DFT results

We ran DFT (PBEsol) on a boron-for-gallium substitution (site 2 of 2) in CaGa4O7 (space group C2/c) (1 in every 16 substituted) and found that its substitutional energy is -0.78 eV.
We ran LC-ωPBE on a sulfur-for-tellurium substitution (next to 3 Na, 1 Sr and 2 Th) in Na2SrThTe4 (space group P2/m) (1 in every 16 substituted) and found that its calculated maximum gap around the Fermi energy is 6.320 eV and its calculated HOMO-LUMO gap is 6.320 eV.
When RuPdGa2 (1 1 0) (space group P4/mmm) (t_film = 4.3 Å) is calculated with DFT (PBEsol), the γ_surf is 1.69 J/m^2.
When TiIr2In (1 1 0) (space group P4/mmm) (t_film = 8.4 Å) is calculated with mBEEF, the electronic density of states near the Fermi level (within about 0.2 eV) is 0.646 states/eV per atom.
When PbGe11O16 (space group C222) is calculated with r2SCAN meta-GGA, the hole effective mass mh* harmonically averaged over directions is 1.098 mₑ and the mixing energy relative to Pb3O4 and Ge3O4 in the P42/mbc structure is 99.13 meV atom⁻¹.
When HfTaSb2 (space group P21) is calculated with HSE06 hybrid DFT, the formation enthalpy is -0.38 eV per atom.
We ran PET-MAD-S 1.6 (machine-learned potential) on a phosphorus-for-arsenic substitution (site 2 of 2) in Y4SiAs2Se (space group I-4m2) (1 in every 8 substituted) and found that its substitutional energy is -0.11 eV.
We ran MACE-MPA-0 (machine-learned potential) on rutile VO2 (space group P4_2/mnm) and found that its cell volume per atom is 10.3 Å³ per atom. Experimentally, it has a volume of 9.77 Å³/atom (diffraction).
When a silicon-for-bismuth substitution in InBi (space group P4/nmm) (12.5% Si doping) is calculated with DFT-LDA, the electronic density of states near the Fermi level (within about 0.4 eV) is 0.446 states/eV per atom.
When CaPdNiP2 (1 0 0) (space group I-4m2) (t_film = 4.0 Å) is calculated with r2SCAN meta-GGA, the γ_surf is 1.03 J/m^2.
We ran LAK on a neutral N interstitial in La3RhAl3Ge2 (space group P31m) (27-atom cell, from the pure elements) (remark: doubtful: it includes the strain energy of another functional's geometry) and found that its formation energy is -0.57 eV.
When the (110) surface of half-Heusler ScNiBi (space group F-43m) (4.4 Å film) is calculated with MACE-MPA-0 (machine-learned potential), the γ_surf is 0.98 J/m^2.